Computed values

| Formula | Symmetry | System | Functional | Remark | Result | expt. |
|---|---|---|---|---|---|---|
| two-layer pseudowollastonite (calcium metasilicate) | C2/c, #15 | +2% biaxial strain parallel to (001) | PBEsol | - | volume 13.4 A^3/atom | unstrained CaSiO3 (C2/c): volume = 13.27 Å³/atom (diffraction) |
| orthorhombic LaMoN3 | Ama2, #40 | - | r2SCAN | - | volume 16.3 A^3/atom | - |
| trigonal Al3AsInN3 | P3m1, #156 | - | PBEsol | - | density of states N(E) averaged over approximately E_F ± 0.2 eV 0.125 states/eV per atom | - |
| SrMn2Bi2 | P-3m1 | on the lattice of CaMn2Bi2 | HSE06 | - | density of states N(E) averaged over approximately E_F ± 0.2 eV 0.051 states/eV per atom; spin polarization around the Fermi energy -42.32 %; largest local spin magnetic moment μ_spin 4.712 μ_B | - |
| tetragonal AgF8LaMg2 | I4/mmm, #139 | - | TASK | - | orientationally averaged effective hole mass (harmonic average) 8.365 m_0 | - |
| rhombohedral Al3LaPt4 | R-3m, #166 | +2.25% biaxial strain parallel to (11-20) | HSE06 | - | density of states N(E) averaged over approximately E_F ± 0.2 eV 0.229 states/eV per atom; total energy per atom referenced to zero strain 11.02 meV per atom; mean in-plane normal stress in the tension-positive convention 4.227 GPa | - |
| rhombohedral CSnTi2 | R-3m, #166 | - | HSE06 | - | volume 14.8 A^3/atom | - |
| tetragonal Pd6SnTa | P4/mmm, #123 | - | BEEF-vdW | - | density of states N(E) averaged over approximately E_F ± 0.2 eV 0.525 states/eV per atom | - |
| Sc4InAl | P-6m2 | - | PET-OMat-S (machine-learned potential) | - | volume 22.3 A^3/atom | - |
| monoclinic barium carbonate | - | at 4 gigapascals | r2SCAN | - | volume 13.8 A^3/atom | BaCO3 (Pnma) at ambient pressure: volume = 15.23 Å³/atom (298 K, diffraction) |
| rhombohedral AlGa2N5Sc2 | R3m, #160 | at 3 gigapascals | r2SCAN | - | lowest q = 0 optical phonon frequency ν_opt (minus sign if imaginary) 106.6 cm^-1; mean electronic dielectric constant ε_∞ 7.836; zero-frequency electronic refractive index (directional average) 2.799 | - |
| BaPdZn2 | R-3m | on the lattice of BaCuZn2 | PBEsol | without LO-TO splitting | highest optical phonon frequency at Γ 213 cm^-1 | - |
| triclinic Bi3Br4S4Sb | P1, #1 | +1.2% biaxial strain parallel to (100) | B1WC | - | theoretical E_g 2.16 eV | - |
| FeSi2 | P4/mmm | +1% uniaxial strain along [001] | HSEsol | - | lowest q = 0 optical phonon frequency ν_opt (minus sign if imaginary) 235.4 cm^-1 | - |
| ScPdNi4 | F-43m | -1.5% uniaxial strain along [110] | r2SCAN | - | lowest q = 0 optical phonon frequency ν_opt (minus sign if imaginary) 126.6 cm^-1 | - |
| monoclinic CSi5 | C2/m, #12 | - | r2SCAN | without LO-TO splitting | highest optical phonon frequency at Γ 748 cm^-1 | - |
| orthorhombic As2BaCaCd | Cmc21, #36 | - | r2SCAN | - | volume 28.5 A^3/atom | - |
| Si2S3O | C2 | - | HSE06 | without LO-TO splitting | highest optical phonon frequency at Γ 977 cm^-1 | - |
| cubic Ba2InO6Ru | Fm-3m, #225 | - | LDA | not the ground state | largest local spin magnetic moment μ_spin 1.833 μ_B | - |
| orthorhombic AlAs2Ga2N | Imm2, #44 | +0.75% [100] uniaxial strain | r²SCAN+D3(BJ)-ATM | - | total energy per atom referenced to zero strain 0.542 meV per atom; tension-positive uniaxial stress 1.291 GPa | - |
| trigonal Hf2Rh | P-3m1, #164 | - | PBEsol | - | density of states N(E) averaged over approximately E_F ± 0.2 eV 1.364 states/eV per atom; G_Hill 34.61 GPa; Hill Young's modulus E_H 96.60 GPa; elastic modulus C11 198.7 GPa; elastic modulus C12 143.9 GPa; elastic modulus C13 125.9 GPa | - |
| Cu3Ti | Fm-3m | - | OFR2 | - | density of states N(E) averaged over approximately E_F ± 0.2 eV 0.726 states/eV per atom; Fermi-surface average of v_F 3.399 10⁵ m/s | - |
| hexagonal AsBO3Sr3 | P63/mmc, #194 | - | PET-OMAD-S+D3(BJ) (machine-learned potential) | - | elastic modulus C44 33.51 GPa; VRH Poisson's ratio 0.219; polycrystalline longitudinal sound velocity 5.124 km/s; polycrystalline shear wave velocity 3.072 km/s; Debye temperature from elastic constants 382.8 K | - |
| orthorhombic BaCdGe2Mg | F222, #22 | - | HSE06 | - | volume 24.9 A^3/atom | - |